First-principles data

At the revPBE level, the (11-20) surface plane of RuIr (space group No. 187) (film 9.5 angstroms in thickness) shows a density of states within about 0.2 eV of the Fermi energy of 1.374 states/eV per atom.
According to GGA-PBEsol, GaAlPSb (space group No. 160) has an average electron effective mass of 0.30 m_0.
At the GGA-PBE level, B on the C site in SiC2N4 (space group No. 224) (1 of 8 replaced) shows a lattice parameter a of 6.674 angstrom, an average distance from the dopant site to its 2 nearest neighbors of 1.309 angstrom and a per-atom volume change ΔV/V_0 of -0.747 %.
According to GGA-PBE, Sb substituting for Si (next to 2 Ge and 2 Si) in Si2CGe (space group Pmm2) (1 in 16) has a density of states within about 0.4 eV of the Fermi energy of 0.148 states/eV per atom.
At the rev-vdW-DF2 level, the (010) surface of PdPtTe2 (space group P21/m) (4.0 Å film) shows a density of states within about 0.2 eV of the Fermi energy of 0.498 states/eV per atom.
At the BLYP level, the (001) surface plane of rock-salt YN (film 7.3 angstroms in thickness) (remark: doubtful: it includes the strain energy of another functional's geometry) shows an E_surf of 0.87 J/m^2.
At the GGA-PBE level, ceria (CeO2) (space group Fm-3m) shows a V/N of 13.6 Å^3/atom. When it is measured, the volume is 13.20 Å³/atom (diffraction).
According to r²SCAN, Se on the N site (next to 4 Hf and 2 Nb) in Hf3NbN4 (space group No. 221) (with 6.25% selenium) has a density of states within about 0.4 eV of the Fermi energy of 0.333 states/eV per atom.
At the PET-MAD-S 1.6 (machine-learned potential) level, the (010) surface plane of Nb3CN2 (space group No. 38) (film 9.1 angstroms in thickness) shows an E_surf of 3.01 J/m^2.
At the GGA-PBE level, the (100) surface plane of PbFCl-type ZrOS (film 14.4 angstroms in thickness) shows an average nearest-neighbor distance of 2.328 angstrom, a vertical distance between the film's topmost and bottommost nuclei of 14.03 angstrom and a minimum nearest-neighbour distance of 2.018 angstrom.
According to LDA, the (001) surface of SiGe (space group C2/c) (5.6 Å film, hydrogen-capped) has an ionisation energy of 5.39 eV.
At the LDA level, the (11-20) surface plane of Hg2AsI (space group No. 160) (film 6.7 angstroms in thickness) shows an E_surf of 0.19 J/m^2.
At the r²SCAN level, a neutral Cd vacancy in CdHgSSe (space group No. 156) (36-atom supercell, elemental reference states) shows a formation energy of 3.59 eV.
According to GGA-PBEsol, the (010) surface plane of Nb2AsP (space group No. 44) (film 8.6 angstroms in thickness) has a calculated band gap of 0.00 eV.
At the GGA-PBE level, the (101) surface plane of Ta2Si (space group No. 140) (film 9.7 angstroms in thickness) shows a work function φ of 3.98 eV.
At the PBE+D3(BJ) level, the (110) surface plane of chalcopyrite CuGaSe2 (film 7.9 angstroms in thickness) shows a calculated band gap of 1.19 eV. As measured, bulk CuGaSe2 (chalcopyrite, I-42d) has a band gap of 1.7 eV (direct).
According to HSE, MgCdCu2O4 (space group Pm) has a highest spin magnetic moment among all atomic sites of 0.762 Bohr magnetons.
At the r2SCAN+rVV10 level, Pt on the Co site in Ba2CoO4 (space group No. 62) (1 of 4 replaced) (remark: not the ground state; doubtful: the moment doesn't fit the electron count, so bands are partly filled on this k-mesh) shows a cell spin magnetic moment of 15.5 Bohr magnetons and a highest spin magnetic moment among all atomic sites of 2.908 Bohr magnetons.
At the PET-MAD-S 1.6 (machine-learned potential) level, Ga on the Sn site in Mg6HgSn (space group No. 123) (1 of 4 replaced) shows a substitutional energy of 0.26 eV.
According to r²SCAN, Ag3In (space group No. 164) has a lattice parameter a of 3.027 angstrom and a length of lattice vector c of 9.512 angstrom.
According to r²SCAN, the (100) surface plane of TiNiSi2 (space group No. 31) (film 3.8 angstroms in thickness) (remark: doubtful: it includes the strain energy of another functional's geometry) has an E_surf of 1.54 J/m^2.
At the GGA-PBEsol level, PtPdGeSi (space group Pmn21) shows a lattice parameter a of 3.579 angstrom, a unit-cell edge length b of 5.685 angstrom, a length of lattice vector c of 6.057 angstrom, a density ρ of 10.84 g/cm3, an average nearest-neighbor distance of 2.450 angstrom and a minimum nearest-neighbour distance of 2.421 angstrom.
At the LDA level, Bi on the Mo site (site 1 of 2) in MoN (space group No. 194) (1 of 16 replaced) shows a density of states within about 0.4 eV of the Fermi energy of 0.418 states/eV per atom.
At the GGA-PBEsol level, HfZr7C2N6 (space group Pm) shows a density of states within about 0.4 eV of the Fermi energy of 0.281 states/eV per atom and a mixing enthalpy with respect to R-3m Hf4CN3 and R-3m Zr4CN3 of 1.689 meV atom⁻¹.